Q: What does r2SCAN+rVV10 give for orthorhombic BiNi2S [No. 51]?
A: The theoretical band gap is 0.00 eV.

Task: estimate the DFT-HSE06 result for monoclinic CaSi7N10 [No. 7].
Answer: theoretical band gap 5.10 eV

Q: What does DFT-PBEsol give for tetragonal TaTi4N4 [No. 87]?
A: The magnetic moment is 0.00 μB/atom.

Task: estimate the DFT-r2SCAN result for a Ne interstitial (Ne_i) in tetragonal Co9Si4B2 [No. 121] (remark: with the framework broken).
Answer: binding energy of one added Ne atom -4.66 eV

Q: What does r2SCAN+U+rVV10 give for monoclinic Ni2LiNaI2O12 [No. 3]?
A: The bulk modulus is 80 GPa.

Task: estimate the G₀W₀@r2SCAN result for monoclinic Mo2SeS3 [No. 11].
Answer: theoretical excess of the least direct gap over the band gap by G0W0, before the exciton 0.50 eV

Q: What does DFT-r2SCAN give for tetragonal CaRb2H4 [No. 139]?
A: The electronic permittivity by r2SCAN is 2.79.

Q: What does DFT-PBEsol give for a (310) slab of A15 SnMo3?
A: The surface energy is 2.47 J/m2.

Task: estimate the DFT-r2SCAN result for the (011) surface of Sc5Ni4Si6 [Immm] (remark: on the ScSi side of (011), C next to Sc, H to Sc and Si).
Answer: barrier to splitting adsorbed CH4 in r2SCAN 1.04 eV, barrier to splitting gaseous CH4 in r2SCAN 0.845 eV, energy of CH4's fragments side by side in r2SCAN -0.11 eV and transition-state energy for splitting CH4 in r2SCAN 0.85 eV

Q: What does r2SCAN+U give for the (110) surface of Co2FeO4 [Imma]?
A: The adsorption energy of H on an anion is -1.70 eV.

Q: What does DFT-HSE06 give for monoclinic CdAsS3 [No. 12]?
A: The theoretical least direct gap is 2.90 eV and the theoretical band gap with spin-orbit coupling is 2.57 eV.

Q: What does DFT-r2SCAN give for ThFeAsN [P4/nmm]?
A: The volume is 18.1 Å³/atom.

Q: What does r2SCAN+rVV10 give for BiInO4 [Cmmm]?
A: The volume is 13.2 Å³/atom.

Q: What does r2SCAN+rVV10 give for a neutral missing Te atom (v_Te) in tetragonal GaInCuLiTe4 [No. 82]?
A: The change of the net moment by a vacancy is 0.00 μB.

Task: estimate the r2SCAN+rVV10 result for NaBi4Te7 [P-3m1].
Answer: formation energy -0.34 eV/atom

Task: estimate the DFT-r2SCAN result for a (10-12) slab of hexagonal PdSrAs [No. 194].
Answer: work function 3.81 eV

Task: estimate the DFT-r2SCAN result for a (114) slab of tetragonal Pd7Co [No. 139] (remark: on (114), O next to Co and Pd, H to Pd).
Answer: energy of H2O's fragments side by side in r2SCAN -0.45 eV

Q: What does r2SCAN+rVV10 give for monoclinic Ni7Fe5 [No. 12]?
A: The largest atomic moment is 2.99 μB, the magnetisation is 1.69 T, the size of the spin polarisation at Fermi level is 56 % and the lead of parallel spins over the best other order is 66 meV per magnetic atom.

Task: estimate the r2SCAN+rVV10 result for triclinic In24CuSi11S36 [No. 1].
Answer: formation energy -0.56 eV/atom

When SiO2 (alpha quartz, P3121) is measured, the formation enthalpy is -910.94 kJ/mol.
Task: estimate the r2SCAN+rVV10 result for monoclinic silicon dioxide [No. 12].
Answer: formation energy -3.01 eV/atom

Q: What does DFT-r2SCAN give for CoCu [P3m1]?
A: The bulk modulus is 186 GPa.

Task: estimate the r2SCAN+rVV10 result for a (201) slab of monoclinic Sc4Se5S [No. 12].
Answer: work function 6.14 eV

Task: estimate the DFT-HSE06 result for a neutral missing Se atom (v_Se) in orthorhombic AuYBaSe3 [No. 63].
Answer: change of the net moment by a vacancy 0.00 μB

As measured, AgInS2 (Pna21) has a band gap of 1.98 eV (300 K, polarized electroreflectance).
Q: What does an optimally tuned hybrid with spin-orbit coupling give for orthorhombic AIS [No. 33]?
A: The theoretical band gap is 1.91 eV.